First-principles data

[HSE06 hybrid DFT] cubic AlP, -0.5% biaxial strain in the (110) plane: calculated smallest direct gap = 4.251 eV; vs experiment: unstrained AlP (zincblende, F-43m): smallest direct gap = 3.63 eV (4 K, optical)
[SCAN] WMoO6 in P4mm, -1% biaxial strain in the (001) plane: calculated smallest direct gap = 0.438 eV
[HSE06@PBE] ZnSnO3 in #12: calculated smallest direct gap = 3.207 eV; vs experiment: ZnSnO3 (R-3): band gap = 3.7 eV (powder, optical absorption)
[LAK] SrAl2HfO6 in #123: calculated smallest direct gap = 3.354 eV
[DFT-LDA] wurtzite MgTe in #186, -2.4% biaxial strain in the (0001) plane: calculated smallest direct gap = 2.229 eV; vs experiment: unstrained MgTe (β, wurtzite, P63mc): band gap = 3.49 eV (direct)
[mBJ] PbZnS2 in #156, on the lattice of PbCdS2: calculated smallest direct gap = 2.550 eV
[rev-vdW-DF2] SrPbF4 in P4/nmm: calculated smallest direct gap = 4.241 eV
[GGA-PBEsol] GeZr3O8 in #47: calculated smallest direct gap = 1.130 eV
[r2SCAN meta-GGA] Li2AsPS6 in #8, +3% biaxial strain in the (100) plane, other dimensions held: calculated smallest direct gap = 2.145 eV
[HSE06 hybrid DFT] cubic PbHfO3: calculated smallest direct gap = 3.550 eV; vs experiment: PbHfO3 (perovskite, Pbam): band gap = 3.4 eV (optical measurement)
[PBE0@PBE] P-AuBr, -4.5% uniaxial strain along [100]: calculated smallest direct gap = 3.086 eV
[PBE0@PBE] BiGaSeTe2, sheet: calculated smallest direct gap = 2.352 eV
[HSE06 hybrid DFT] ordered Hf0.25Ti0.75O2 in #8, +6.75% shear strain between [100] and [010]: calculated smallest direct gap = 4.617 eV
[GGA-PBE] B2S2Te in #109, -1.2% uniaxial strain along [110]: calculated smallest direct gap = 1.755 eV
[r2SCAN meta-GGA] MgSiO3 in R3c, +2.4% biaxial strain in the (0001) plane, other dimensions held: calculated smallest direct gap = 5.243 eV; vs experiment: unstrained MgSiO3 (enstatite, Pbca): band gap = 8.8 eV (300 K, normal-incidence specular reflectance)
[RPBE] TiSiO4 in P-3m1, on the lattice of HfSiO4: calculated smallest direct gap = 2.390 eV